First-principles data

Formula, Space group, Functional, Remark, Mean atomic volume [Å³ per atom], observed
Ag3KCl6, Cmmm, PET-MAD-S 1.6 (machine-learned potential), -, 26.3, -
PtCoWTiSi4, Cm, r²SCAN, -, 13.9, -
Sn7Si5, Cm, PET-OMat-S (machine-learned potential), -, 31.9, -
Ga2Se2Te, I41md, WC, -, 28.4, volume = 28.26 Å³/atom (diffraction)
Ba6NO3F2, C2/m, r2SCAN+D3(BJ)-ATM, -, 21.5, -
GaAl4N3As2, P1, r²SCAN, -, 14.5, -
ordered Zr2Se0.25S0.75, Imm2, PET-OMAD-S (machine-learned potential), -, 20.1, -
Sc8Ag4ZnCd3, Fmm2, r²SCAN, -, 20.5, -
ZrAg3NaSeS3, R3m, Hartree-Fock, -, 32.8, -
corundum-type V2O3, R-3c, r2SCAN+D3(BJ), -, 9.9, volume = 9.88 Å³/atom (diffraction)
Al2SiS, I-42d, GGA-PBEsol, -, 21.5, -
GaIr2Ca2, Immm, r²SCAN, -, 20.5, -
HfLi2Cl6, R-3, r2SCAN+D3(BJ), -, 22.2, -
KCs3Te2Cl8I4, P-4m2, r²SCAN, -, 37.0, -
NpP, Pm-3m, GGA-PBEsol, -, 18.3, -
LaBiO2IBr, Imm2, r2SCAN+D3(BJ), -, 24.0, -
Ta4VRe6Si, Amm2, N12, -, 15.1, -
Al5Ni4Ti, P4/mmm, MEAM (force field), doubtful: it relaxed to a cell whose proportions differ from the given one's by over 8%, 12.9, -
MAX-phase AlTi2N, -, rMS-RPBEl, -, 13.3, -
MoTa5, P4/mmm, EAM (force field), -, 17.6, -
Cu2Ca6N4SO, I4/mmm, GGA-PBEsol, -, 15.9, -
Rh2CoNi5Ag4, P1, PET-OMat-S (machine-learned potential), -, 13.7, -
Al3In2Sc2N7, Cm, GGA-PBEsol, -, 10.5, -
ordered ZrTe0.5Se0.5, Amm2, HSE06, -, 21.6, -